DFT results

Crystal, Space group, Case, Theory, Remark, Result, observed
orthorhombic Zn2Cd4SeTe5, "Pmm2, orthorhombic", +0.8% biaxial strain in the (010) plane, Stillinger-Weber (force field), -, volume 31.3 Å³ per atom, -
trigonal ordered W0.75Mo0.25S1.75Se0.25, "P3m1, trigonal", "-1.5% uniaxial strain along [1-100], other dimensions held", GFN1-xTB (tight binding), -, "hole mass (harmonic mean over directions) 0.777 m_e; energy relative to the unstrained cell 2.390 meV/atom; uniaxial stress, positive in tension -2.992 GPa", -
cubic strontium titanate, "Pm-3m, cubic", -, DFT (PBEsol), -, density 5.182 g/cm³; mean distance to the nearest neighbour 2.105 Å; lattice constant a 3.888 Å; mean distance from the Sr site to its 12 nearest neighbours 2.750 Å, "density = 5.12 g/cm³ (293 K), a = 3.905 Å (cubic perovskite, single crystal, XRD)"
hexagonal In2VCS, "P-6m2, hexagonal", -, DFT (PBE), doubtful: it includes the strain energy of another functional's geometry, energy of formation 0.22 eV per atom, -
orthorhombic MnFePtNi, "Pmmm, orthorhombic", "+3% biaxial strain in the (010) plane, other dimensions held", DFT (PBEsol), not the ground state; doubtful, energy relative to the unstrained cell 25.92 meV/atom, -
trigonal ordered Cd0.5Zn0.5S0.5Se0.5, "P3m1, trigonal", -2% biaxial strain in the (0001) plane, PET-OMAD-S (machine-learned potential), -, "energy relative to the unstrained cell 5.872 meV/atom; mean in-plane stress, positive in tension -2.067 GPa", -
Hf2GeSiO8, C2/m, -, DFT-LDA, -, mean distance from the Hf site to its 6 nearest neighbours 2.040 Å, -
In, Pm-3m, -, MS2, -, volume 27.0 Å³ per atom, In (I4/mmm): volume = 26.02 Å³/atom (diffraction)